When unstrained FeC2N2S2 (C2/m) is measured, the band gap is 3.2 eV (powder, diffuse reflectance).
Task: estimate the HISS result for FeC<sub>2</sub>N<sub>2</sub>S<sub>2</sub> (space group C2/m) (uniaxial strain ε = -1.5% along [100]) (remark: not the ground state).
Answer: calculated E<sub>g</sub> 3.6 eV

Task: estimate the HSEsol result for Ca<sub>4</sub>PdPtAu<sub>2</sub>P<sub>4</sub> (space group Imm2) (remark: doubtful).
Answer: mean density of states in a window of roughly ±0.4 eV centred on E<sub>F</sub> 0.178 states/eV per atom

Task: estimate the r²SCAN result for In4Ga3Sb2As5 (space group R3m).
Answer: density ρ 5.491 g/cm^3, avg. NN distance r<sub>NN</sub> 2.552 Å, lattice parameter a 4.284 Å, cell parameter along the c axis 73.44 Å and mean distance between the antimony site and the 4 closest atoms 2.685 Å

Task: estimate the LDA (VWN) result for Ag2AuIn (space group P4/mmm) (on the lattice of Pd2AuIn).
Answer: mean density of states in a window of roughly ±0.2 eV centred on E<sub>F</sub> 0.267 states/eV per atom and average band velocity magnitude at E<sub>F</sub> 12.03 10⁵ m/s

Task: estimate the HSE result for Mg2LaCu2 (space group I4/mmm) (on the lattice of Mg2LaPt2).
Answer: mean density of states in a window of roughly ±0.2 eV centred on E<sub>F</sub> 0.581 states/eV per atom

In experiments on TiC0.40N0.60 (alloy, Fm-3m), the shear modulus is 199 GPa (296 K, surface Brillouin scattering). In experiments on TiC0.40N0.60 (rocksalt (B1), Fm-3m), the Young's modulus is 473 GPa (ceramic, 296 K, surface Brillouin scattering).
Q: What does PET-OMat-S (machine-learned potential) give for Ti5C2N3 (space group P-6m2)?
A: The Hill shear modulus is 100.0 GPa, the Young's modulus (Voigt–Reuss–Hill average) is 262.7 GPa, the stiffness matrix element C11 is 432.5 GPa, the stiffness matrix element C12 is 128.6 GPa, the stiffness matrix element C13 is 83.54 GPa and the stiffness matrix element C33 is 678.2 GPa.

Task: estimate the GGA-PBEsol result for B2 RuAl (shear strain of +3% between the [001] and [110] directions).
Answer: mean density of states in a window of roughly ±0.2 eV centred on E<sub>F</sub> 0.779 states/eV per atom, average band velocity magnitude at E<sub>F</sub> 5.638 10⁵ m/s, E<sub>strain</sub> 5.081 meV/atom and tangential stress 4.136 GPa

Q: What does SevenNet-0 (machine-learned potential) give for tetragonal AgInS<sub>2</sub> (+2% [100] uniaxial strain, lateral dimensions fixed)?
A: The wavenumber of the lowest-lying optical phonon at the Brillouin zone centre (negative if imaginary) is 34.31 cm-1.

Task: estimate the r²SCAN result for In<sub>4</sub>Ga<sub>3</sub>P<sub>3</sub>As<sub>4</sub> (space group R3m) (remark: without LO-TO splitting).
Answer: ω<sub>max</sub>(Γ) 362 cm-1

Q: What does r²SCAN give for Ba<sub>2</sub>LaFeO<sub>6</sub> (space group Fm-3m) (remark: not the ground state; without LO-TO splitting)?
A: The ω<sub>max</sub>(Γ) is 711 cm-1.

Task: estimate the GGA-PBEsol result for Sn2GeSe3 (space group P3m1) (+0.8% biaxial strain in the (11-20) plane).
Answer: lattice parameter a 4.128 Å, cell parameter along the c axis 10.22 Å, density ρ 6.058 g/cm^3, avg. NN distance r<sub>NN</sub> 2.846 Å, d<sub>min</sub>(Ge–first shell) 2.756 Å and maximum first-shell bond length around germanium 2.942 Å

Q: What does GGA-PBEsol give for GdRh<sub>2</sub>In (space group I4/mmm)?
A: The magnetization M is 1.8 μB per atom.

Q: What does r²SCAN give for BaZnO<sub>2</sub> (space group Cmcm) (-1.5% biaxial strain parallel to (001), zero out-of-plane strain)?
A: The E<sub>strain</sub> is 6.468 meV/atom and the ⟨σ<sub>∥</sub>⟩ (tension positive) is -4.395 GPa.

Task: estimate the HISS result for AlFeB<sub>2</sub>O<sub>6</sub> (space group R-3) (remark: not the ground state).
Answer: directionally averaged hole effective mass (harmonic mean) 1.115 m0, Hill shear modulus 132.9 GPa, Young's modulus (Voigt–Reuss–Hill average) 333.3 GPa, stiffness matrix element C11 498.8 GPa, stiffness matrix element C12 162.3 GPa and stiffness matrix element C13 115.1 GPa

Q: What does BLYP give for SrPt<sub>2</sub>In<sub>2</sub> (space group I4/mmm)?
A: The enthalpy of formation is -0.8 eV per atom.

Task: estimate the OFR2 result for SrIrGe<sub>2</sub> (space group R-3m).
Answer: mean density of states in a window of roughly ±0.2 eV centred on E<sub>F</sub> 0.572 states/eV per atom and average band velocity magnitude at E<sub>F</sub> 4.214 10⁵ m/s

Task: estimate the DFT-LDA result for GaAl<sub>2</sub>B<sub>2</sub>Sb<sub>5</sub> (space group Imm2) (remark: doubtful: the gap is so narrow that the bands may be crossed or inverted).
Answer: calculated minimum direct energy gap 0.078 eV

Task: estimate the HISS result for RhIrCu4 (space group P4/mmm).
Answer: calculated E<sub>g</sub> 0.0 eV

Task: estimate the r2SCAN+D3(BJ) result for ZrMoS<sub>4</sub> (space group Pmmn) (+3.6% [100] uniaxial strain, lateral dimensions fixed).
Answer: wavenumber of the lowest-lying optical phonon at the Brillouin zone centre (negative if imaginary) 25.75 cm-1

Task: estimate the GGA-PBEsol result for Cs<sub>2</sub>NaCdF<sub>6</sub> (space group Fm-3m) (remark: doubtful: the average over energy may be far from the value at the Fermi level itself, and can even change the other way).
Answer: mean density of states in a window of roughly ±0.2 eV centred on E<sub>F</sub> 0.857 states/eV per atom

Q: What does GGA-PBEsol give for NaInSe2 (space group P-6m2)?
A: The density ρ is 4.789 g/cm^3, the avg. NN distance r<sub>NN</sub> is 2.851 Å, the lattice parameter a is 4.413 Å, the cell parameter along the c axis is 6.080 Å and the mean distance between the indium site and the 6 closest atoms is 3.049 Å.

Task: estimate the r²SCAN result for BeMg<sub>3</sub>S<sub>2</sub>Se<sub>2</sub> (space group R3m).
Answer: density ρ 2.842 g/cm^3, avg. NN distance r<sub>NN</sub> 2.361 Å, lattice parameter a 3.961 Å, cell parameter along the c axis 39.22 Å and mean distance between the magnesium site and the 4 closest atoms 2.477 Å

Measurements on ZrW2O8 (P213) find a highest zone-centre phonon of 1030 cm⁻¹ (powder, 298 K, Raman).
Task: estimate the rVV10 result for ZrW<sub>2</sub>O<sub>8</sub> (space group C2/m) (remark: without LO-TO splitting).
Answer: ω<sub>max</sub>(Γ) 1002 cm-1

Q: What does HSE give for NbPt<sub>3</sub> (space group P6<sub>3</sub>/mmc) (remark: doubtful: it includes the strain energy of another functional's geometry)?
A: The enthalpy of formation is -0.8 eV per atom.